compound	symmetry	experiment	theory	average volume per atom [A^3/atom]
TiTaRh2	P4/mmm	-	r²SCAN	15.1
LaPd5	P6/mmm, hexagonal	volume 17.97 Å³/atom (diffraction)	r²SCAN	18.4
KSb	P212121, orthorhombic	KSb (P21/c): volume 37.95 Å³/atom (diffraction)	r2SCAN+rVV10	38.0
Pt4Cu3	C2/m	-	r²SCAN	13.8
Mg10Ag3Au3	P-62m, hexagonal	-	r²SCAN	19.4
Ba2Zn5In	Cmcm, orthorhombic	-	r²SCAN	25.4
CaZnGa	P-6m2	-	r²SCAN	21.1
Li2MgPd2ZnGa2	P-4m2, tetragonal	-	r²SCAN	14.4
Ti2Rh3Al	P-3m1, trigonal	-	r²SCAN	14.3
Pd12CuSn3	P4/mmm	-	r²SCAN	15.6
MnPtIrO6	P-31c, trigonal	-	r2SCAN+U	11.1
CaLaPd5P2	P4/mmm	-	r²SCAN	17.3
AgZnF5	P-1, triclinic	-	r²SCAN	13.6
Na2PbInF8	Pmmm, orthorhombic	-	r²SCAN	12.9
C11H11NO3S	P-1	-	r2SCAN+rVV10	9.2
Zn2GaSn	I-42d, tetragonal	-	r²SCAN	20.2
Li2EuPb	Fm-3m, cubic	-	r²SCAN	22.6
RaMnPoO6	P312	-	r²SCAN	16.0
Cs2NaRuOF5	I4mm	-	r²SCAN	16.8
CdCoGe2O6	C2/c, monoclinic	-	r2SCAN+U	11.9
(H3O)Cl·H2O	P21/c, monoclinic	volume 9.90 Å³/atom (diffraction)	r2SCAN+rVV10	9.5
Ta2FeB2	P4/mbm	-	r²SCAN	11.3
VCr2Rh5	I4/mmm, tetragonal	-	r²SCAN	13.6
Zr3TiAs2P2	P3m1	-	r²SCAN	18.7
Li3AlAs2	Ibam, orthorhombic	-	r²SCAN	17.8
ScMg14Ag	P4/mmm	-	r²SCAN	21.9
NaPdAlF6	P-31c	-	r²SCAN	12.6
Rb2CoMnS4	Fddd, orthorhombic	-	r2SCAN+rVV10	25.6
HfMnIr2	Fm-3m, cubic	-	r²SCAN	15.9
RhPd2Sn4	C2/m, monoclinic	-	r²SCAN	20.6
Ag3MnSe4	I-42m, tetragonal	-	r2SCAN+rVV10	24.7
Li6Pt2Cu	R-3m, rhombohedral	-	r²SCAN	13.3